First-principles data

When niobium diselenide (NbSe$_2$) (No. 194) (+3% uniaxial deformation along [1$\bar{1}$00], cell otherwise fixed) is calculated with MVS, the calculated band-gap energy is 0.0 eV. As measured, unstrained NbSe2 (P-6m2) has a band gap of 0 eV (a metal, no gap).
When Cd$_4$SnSe$_2$Te$_3$ (No. 166) is calculated with PET-OMat-S (machine-learned potential), the V/N is 28 A^3/atom.
When Ni$_5$CuGa$_4$ (No. 123) (biaxially strained by -2.4% in the (001) plane, cell otherwise fixed) is calculated with DFT-PBEsol (remark: doubtful), the strain-induced change in total energy is 16.15 meV atom⁻¹.
We ran hybrid DFT (HSE06) on Sr$_2$CoZnO$_2$Te$_2$ (No. 156) and found that its net spin moment is 0.4 μB per atom.
When Re$_5$In (No. 65) is calculated with AM05, the V/N is 15 A^3/atom.
When Nb$_6$MnAl (No. 200) is calculated with hybrid DFT (HSE06), the N(E) within ~0.2 eV of E$_F$ is 0.413 states/eV per atom, the G$_{Hill}$ is 55.44 GPa, the VRH Young's modulus is 151.8 GPa, the C11 is 368.4 GPa, the C12 is 106.0 GPa and the C44 is 28.40 GPa.
We ran PET-OMat-S (machine-learned potential) on Mo$_2$IrNiSi$_2$ (No. 216) and found that its G$_{Hill}$ is 41.74 GPa, its VRH Young's modulus is 116.8 GPa, its C11 is 238.6 GPa, its C12 is 170.0 GPa, its C44 is 47.60 GPa and its polycrystalline Poisson's ratio ν (Hill average) is 0.399.
We ran BEEF-vdW on FeTi$_2$Si$_2$ (No. 127) ((100)-plane biaxial strain: +0.5%) and found that its N(E) within ~0.2 eV of E$_F$ is 0.564 states/eV per atom, its spin polarisation near the Fermi level is -4.24 % and its max. atomic spin moment m$_s$ is 1.044 Bohr magnetons.
We ran r2SCAN+rVV10 on VGa$_2$ (No. 70) and found that its N(E) within ~0.4 eV of E$_F$ is 0.667 states/eV per atom.
When Nb6MoRu (I4/mmm) (+1.2% shear strain between [110] and [001]) is calculated with r2SCAN+rVV10, the N(E) within ~0.2 eV of E$_F$ is 0.619 states/eV per atom.
We ran TM on In2Sn7 (P-31m) and found that its calculated band-gap energy is 0.0 eV.
We ran mBEEF on Hf3Zr3PdSb2 (P-62m) and found that its V/N is 21 A^3/atom.
When K2LiYb3S6 (C2/m) is calculated with DFT (r2SCAN) (remark: 4f levels left out), the calculated E$_g$ (direct) is 3.219 eV.
When CuNbO$_3$ (No. 12) is calculated with DFT (r2SCAN), the calculated E$_g$ (direct) is 1.294 eV. When it is measured, the smallest direct gap is 2.09 eV (powder, diffuse reflectance).
When CaPbMo$_2$O$_8$ (No. 82) is calculated with DFT-PBEsol, the polycrystalline transverse sound velocity is 2.330 km s⁻¹ and the elastic Debye temperature θ$_D$ is 324.2 K.
When ZnGa$_2$GeO$_6$ (No. 164) is calculated with SevenNet-l3i5+D3(BJ) (machine-learned potential), the bulk modulus B$_0$ is 89 GPa.